{"compound": "Ag (silver)", "space_group": "Fm-3m", "method": "r2SCAN meta-GGA", "V/N [Å^3/atom]": 17.3, "expt.": "volume = 16.87 Å³/atom (diffraction)"}
{"compound": "VOCl (vanadium(III) oxychloride)", "space_group": "Pmmn", "method": "r2SCAN+D3(BJ)", "V/N [Å^3/atom]": 16.3, "expt.": "volume = 16.44 Å³/atom (diffraction)"}
{"compound": "PtPdSi₂", "space_group": "Pmn2₁", "method": "DFT (PBE)", "V/N [Å^3/atom]": 15.3}
{"compound": "Ti₃VO₈", "space_group": "Cm", "method": "DFT (PBE)", "V/N [Å^3/atom]": 12.1}